{"formula": "Ta3Nb2TiC6", "sg": "#1", "case": "neutral missing tantalum atom (site 3 of 3), calculated in a cell of 24 atoms", "xc": "HISS", "near-Fermi-level density of states (DOS, window half-width ≈ 0.4 eV) [states/eV per atom]": 0.202}
{"formula": "CaMgSn6", "sg": "#123", "case": "neutral missing calcium atom, calculated in a cell of 32 atoms", "xc": "DFT (LDA)", "near-Fermi-level density of states (DOS, window half-width ≈ 0.4 eV) [states/eV per atom]": 0.467}
{"formula": "PtPdSi", "sg": "#62", "case": "neutral palladium on the platinum site, calculated in a cell of 24 atoms", "xc": "rMS-RPBEl", "near-Fermi-level density of states (DOS, window half-width ≈ 0.4 eV) [states/eV per atom]": 0.183}
{"formula": "HfMn2O3", "sg": "#190", "xc": "DFT-HSE06", "near-Fermi-level density of states (DOS, window half-width ≈ 0.4 eV) [states/eV per atom]": 0.224, "spin polarisation in the vicinity of the Fermi level [%]": -88.55, "largest single-site spin moment (m_max) [Bohr magnetons]": 4.211, "enthalpy of mixing ΔH_mix from the P-62m end members HfO and MnO [meV per atom]": -84.94}
{"formula": "Ag3Al", "sg": "C2/c", "xc": "r2SCAN+D4", "near-Fermi-level density of states (DOS, window half-width ≈ 0.4 eV) [states/eV per atom]": 0.273}
{"formula": "TiCo", "sg": "Cmcm", "lab value": "TiCo (Pm-3m): shear modulus = 54 GPa, Young's modulus = 143 GPa", "xc": "DFT-PBEsol", "near-Fermi-level density of states (DOS, window half-width ≈ 0.4 eV) [states/eV per atom]": 0.703, "polycrystalline shear modulus in the Voigt-Reuss-Hill approximation [GPa]": 66.75, "E_VRH [GPa]": 179.5, "VRH Poisson's ratio": 0.344, "polycrystalline longitudinal sound velocity [km/s]": 6.371, "shear sound speed (polycrystalline) [km/s]": 3.105}
{"formula": "CdPd8Te6", "sg": "#1", "case": "two solute atoms far from each other", "xc": "DFT-PBEsol", "near-Fermi-level density of states (DOS, window half-width ≈ 0.4 eV) [states/eV per atom]": 0.483}
{"formula": "ordered Sn3SbTe0.5Se1.5", "sg": "#2", "case": "neutral antimony self-interstitial, calculated in a cell of 36 atoms", "xc": "optPBE-vdW", "near-Fermi-level density of states (DOS, window half-width ≈ 0.4 eV) [states/eV per atom]": 0.347}
{"formula": "W2RhCo", "sg": "#139", "case": "zirconium dopant on a tungsten site, 1 in every 16 substituted", "xc": "SOGGA", "near-Fermi-level density of states (DOS, window half-width ≈ 0.4 eV) [states/eV per atom]": 0.684}
{"formula": "LaMn2BSi2", "sg": "#123", "case": "gallium dopant on a boron site, 1 in every 4 substituted", "xc": "MVS", "remark": "doubtful: the result may owe much to the strain of another method's geometry", "near-Fermi-level density of states (DOS, window half-width ≈ 0.4 eV) [states/eV per atom]": 0.367, "spin polarisation in the vicinity of the Fermi level [%]": -21.85, "total spin magnetic moment of the cell [Bohr magnetons]": 22.28, "largest single-site spin moment (m_max) [Bohr magnetons]": 3.285}
{"formula": "La8PtAs3Te4", "sg": "#166", "case": "neutral missing arsenic atom, calculated in a cell of 32 atoms", "xc": "DFT-PBEsol", "near-Fermi-level density of states (DOS, window half-width ≈ 0.4 eV) [states/eV per atom]": 0.691}
{"formula": "YTaN2", "sg": "#62", "case": "titanium dopant on an yttrium site, 1 in every 8 substituted", "xc": "HSE03", "near-Fermi-level density of states (DOS, window half-width ≈ 0.4 eV) [states/eV per atom]": 0.182}